First-principles data

r²SCAN+rVV10 predicts that Hg2NbCl7 (Cm) has an enthalpy of formation of -1.20 eV per atom.
r²SCAN gives Y₃GeC (Pm3̄m) an enthalpy of formation of -0.66 eV per atom.
r²SCAN predicts that Cs₃PO₄ (cesium orthophosphate) (R3) has an enthalpy of formation of -2.22 eV per atom. Experiment gives Cs3PO4 (Pnma) a formation enthalpy of -1909 kJ/mol (298 K).
r²SCAN gives La₄AuSbO₄ (P4/mmm) an enthalpy of formation of -2.87 eV per atom.
r²SCAN+D4 predicts that BiHgO2Br (P21/m) has an enthalpy of formation of -0.94 eV per atom.
r²SCAN+rVV10 predicts that CsCuThSe₃ (Cmcm) has an enthalpy of formation of -1.56 eV per atom.
r²SCAN+rVV10 predicts that NbOBr₂ (niobium oxydibromide) (C2) has an enthalpy of formation of -1.78 eV per atom.
r²SCAN gives Ti2TcB2 (P4/mbm) an enthalpy of formation of -0.92 eV per atom.
HSE gives Ra₂SrF₆ (P6̄2m) an enthalpy of formation of -3.91 eV per atom.
GGA-PBEsol predicts that Pd₄H₃ (R3̄m) has an enthalpy of formation of -0.15 eV per atom.
r²SCAN predicts that C15 LaRh2 (Fd-3m) has an enthalpy of formation of -0.73 eV per atom.
r²SCAN predicts that Yb₂OF₂ (P3̄m1) has an enthalpy of formation of -3.59 eV per atom.
rev-vdW-DF2 predicts that Ba₂BiInO₆ (Fm3̄m) has an enthalpy of formation of -2.06 eV per atom.
r²SCAN gives NiPtInSb (P3m1) an enthalpy of formation of -0.41 eV per atom.
r²SCAN predicts that Ba₂Ge₂HF (R3m) has an enthalpy of formation of -1.47 eV per atom.
r²SCAN predicts that ThTaN3 (Pm-3m) has an enthalpy of formation of -1.49 eV per atom.
r²SCAN gives KAlO2 (Pbca) an enthalpy of formation of -2.81 eV per atom. When it is measured, the formation enthalpy is -1141 kJ/mol, or -2.956 eV/atom (298 K).
r²SCAN+rVV10 predicts that Na₂ZnSnSe₄ (I4̄) has an enthalpy of formation of -0.89 eV per atom.
r²SCAN gives CsNb2O5F (Cc) an enthalpy of formation of -2.92 eV per atom.
vdW-DF-cx gives Tl3(BH4)Cl2 (Amm2) an enthalpy of formation of -0.43 eV per atom.
r²SCAN gives Ca2PF (R-3m) an enthalpy of formation of -2.22 eV per atom.
r²SCAN gives ThCoBN (P4/nmm) an enthalpy of formation of -1.07 eV per atom.
HSE06+D3 predicts that SnSe (Pnma) has an enthalpy of formation of -0.51 eV per atom. When it is measured, the formation enthalpy is -91 kJ/mol (298 K, thermochemical tables).
r²SCAN+rVV10 gives KPd₂As₂ (C2/m) an enthalpy of formation of -0.50 eV per atom.
r²SCAN gives YbCuSi (P63/mmc) an enthalpy of formation of -0.57 eV per atom.
r²SCAN+rVV10 gives (HF)(NOF₃) (P2₁) an enthalpy of formation of -0.90 eV per atom.
r²SCAN predicts that KSrGeF₇ (C2) has an enthalpy of formation of -3.29 eV per atom.
r²SCAN+rVV10 predicts that La₄AsO₄I (P4/mmm) has an enthalpy of formation of -3.14 eV per atom.
r²SCAN+rVV10 gives AlSnO(BO₃) (Pnma) an enthalpy of formation of -2.56 eV per atom.
r²SCAN+rVV10 gives PrGaSb₂ (C222₁) an enthalpy of formation of -0.79 eV per atom.
r²SCAN+rVV10 gives RbOH (Cmc21) an enthalpy of formation of -1.46 eV per atom. Experiment gives RbOH (orthorhombic) a formation enthalpy of -413 kJ/mol, or -1.43 eV/atom (298 K).
GGA-PBEsol gives HfTiH₃ (R3m) an enthalpy of formation of -0.49 eV per atom.